DFT results

Q: What does LDA give for PdPtGe [P4/nmm]?
A: The near-Fermi-level density of states (DOS, window half-width ≈ 0.4 eV) is 0.186 states/eV per atom.

Q: What does HSE06 give for the neutral gold vacancy (V(Au)) in Ba2Au [I4/mmm] (27-atom cell, Ba-rich) (remark: doubtful: it includes the strain energy of another functional's geometry)?
A: The defect formation enthalpy ΔHf is 0.3 eV.

Q: What does PBEsol give for La4Te3S5 [P2]?
A: The near-Fermi-level density of states (DOS, window half-width ≈ 0.4 eV) is 0.095 states/eV per atom.

Q: What does LDA give for the (11-20) surface of Ni3CuAl3 [R3m] (5.3 Å film)?
A: The work function Φ is 4.4 eV.

Q: What does PBEsol give for a neutral hafnium-on-titanium antisite defect (Hf(Ti)) in MgHfTi2O7 [C2] (33-atom cell)?
A: The computed largest energy gap near the Fermi level is 3.705 eV and the computed highest occupied to lowest unoccupied eigenvalue gap is 3.705 eV.

Task: estimate the HSE06 result for CeNi9Si2 [I41/amd].
Answer: near-Fermi-level density of states (DOS, window half-width ≈ 0.4 eV) 0.472 states/eV per atom

Q: What does r2SCAN+SOC give for Cu2CdGeS3Te [Cm]?
A: The directional harmonic mean hole mass ⟨1/mh*⟩⁻¹ is 0.318 m0.

Q: What does LDA give for BaCa(100) surface [P4/nmm] (9.3 Å film)?
A: The near-Fermi-level density of states (DOS, window half-width ≈ 0.2 eV) is 1.098 states/eV per atom.

Q: What does MACE-MPA-0 (machine-learned potential) give for the neutral titanium vacancy (V(Ti)) in Ti2Co4Al3 [P-3m1] (36-atom cell, from the pure elements)?
A: The defect formation enthalpy ΔHf is 2.8 eV.

Q: What does PBEsol give for CsTbS2(11-20) surface [R-3m] (8.1 Å film)?
A: The nearest-neighbor distance averaged over all atoms is 2.825 Å, the film thickness measured between the outermost atomic centers is 6.819 Å and the shortest interatomic contact is 2.576 Å.

Q: What does r2SCAN+D3(BJ) give for Ti substituting for Sc (site 2 of 3) in Sc3In2AlN6 [Pmm2] (1 in 12) (remark: doubtful: the moment doesn't fit the electron count, so bands are partly filled on this k-mesh)?
A: The computed largest energy gap near the Fermi level is 1.360 eV and the computed highest occupied to lowest unoccupied eigenvalue gap is 0.000 eV.

Task: estimate the HSEsol result for the neutral tellurium vacancy (V(Te)) (next to 1 Ag and 3 Ni) in AgNi5Te8 [I-4m2] (28-atom cell).
Answer: near-Fermi-level density of states (DOS, window half-width ≈ 0.4 eV) 0.420 states/eV per atom

Q: What does HSE06 give for the neutral nickel vacancy (Vac(Ni)) in VNi2Zn [P4/mmm] (32-atom cell, from the pure elements) (remark: doubtful: it includes the strain energy of another functional's geometry)?
A: The defect formation enthalpy ΔHf is 2.0 eV.

Q: What does PBEsol give for Nb2WSi6 [C222]?
A: The bulk modulus B is 202 GPa.

Task: estimate the MACE-MPA-0 (machine-learned potential) result for Ga-III [I4/mmm].
Answer: volume per atom 19 A^3/atom
In the lab, Ga (Cmcm) shows a volume of 18.63 Å³/atom (220 K, diffraction).

Task: estimate the LDA result for Ca2TeCl2(11-20) surface [P-3m1] (9.0 Å film).
Answer: surface energy γ 0.5 J m-2

Task: estimate the PBEsol+D3(BJ) result for a thallium substitutional on aluminum (Tl(Al)) in chalcopyrite copper aluminum selenide (1 in 10).
Answer: computed largest energy gap near the Fermi level 0.524 eV and computed highest occupied to lowest unoccupied eigenvalue gap 0.524 eV
In experiments on undoped CuAlSe2 (I-42d), the band gap is 2.67 eV (direct).

Task: estimate the MS0 result for a potassium substitutional on bismuth (K(Bi)) in rhombohedral bismuth iron oxide [R3c] (1 in 8).
Answer: computed largest energy gap near the Fermi level 0.683 eV and computed highest occupied to lowest unoccupied eigenvalue gap 0.683 eV

Task: estimate the LDA result for a sheet of Sn2PtSe6 [R-3] (1 layer).
Answer: directional harmonic mean hole mass ⟨1/mh*⟩⁻¹ 0.676 m0

Q: What does PBEsol give for a (110)-cut slab of WCu4Al3 (about 8 Å thick, with Ir for the outermost Al)?
A: The near-Fermi-level density of states (DOS, window half-width ≈ 0.2 eV) is 0.564 states/eV per atom.

Q: What does GAM give for Ta2VMn2Co [Cmcm]?
A: The near-Fermi-level density of states (DOS, window half-width ≈ 0.4 eV) is 1.397 states/eV per atom and the alloy formation enthalpy from the P63/mmc parent compounds Ta2VMn3 and Ta2VCo3 is 76.27 meV per atom.

Task: estimate the HSE12 result for MgPb2Se3 [P-3m1].
Answer: computed Eg (direct) 1.132 eV

Q: What does HSE06 give for Si substituting for Ga (site 3 of 6) in Ga6AlP6As [R3m] (1 in 18) (remark: doubtful: it includes the strain energy of another functional's geometry)?
A: The substitution energy is 1.9 eV.

Q: What does DD-PBE0 give for a niobium substitutional on zinc (Nb(Zn)) in zinc blende ZnS (1 in 16) (remark: doubtful: the moment doesn't fit the electron count, so bands are partly filled on this k-mesh)?
A: The computed largest energy gap near the Fermi level is 1.829 eV, the computed highest occupied to lowest unoccupied eigenvalue gap is 0.000 eV, the net spin magnetisation per cell is 1.25 μB and the highest spin magnetic moment among all atomic sites is 0.922 μB.
Experimentally, undoped ZnS (zincblende, F-43m) has a band gap of 3.7 eV (300 K).

Q: What does HSE06 give for the neutral selenium vacancy (V(Se)) (site 5 of 5) in Zn8SSe7 [Cm] (32-atom cell, from the pure elements)?
A: The defect formation enthalpy ΔHf is 3.8 eV.

Q: What does HSE06 give for Au3In2Bi2(001) surface [C2/m] (5.7 Å film) (remark: doubtful: it includes the strain energy of another functional's geometry)?
A: The surface energy γ is 0.2 J m-2.

Task: estimate the r2SCAN result for the (110) surface of Y4PtIn3 [P4/mmm] (7.5 Å film).
Answer: nearest-neighbor distance averaged over all atoms 3.128 Å, film thickness measured between the outermost atomic centers 5.073 Å and shortest interatomic contact 2.790 Å

Task: estimate the HISS+SOC result for La4CoSb2 [Cmmm].
Answer: near-Fermi-level density of states (DOS, window half-width ≈ 0.4 eV) 0.510 states/eV per atom

Q: What does LDA give for Ge3Se2Te(010) surface [P21/m] (10.1 Å film)?
A: The electron affinity is 4.5 eV.

Task: estimate the HISS+SOC result for the (010) surface of InAlPSb [Cc] (8.5 Å film).
Answer: electron affinity 3.8 eV

Q: What does r2SCAN give for YFeGe(100) surface [I4/mmm] (8.0 Å film)?
A: The near-Fermi-level density of states (DOS, window half-width ≈ 0.2 eV) is 0.696 states/eV per atom, the spin polarization P close to the Fermi level is -10.08 % and the highest spin magnetic moment among all atomic sites is 2.325 μB.

Task: estimate the r2SCAN result for wolframite-type ferrous molybdate.
Answer: shortest interatomic contact 1.818 Å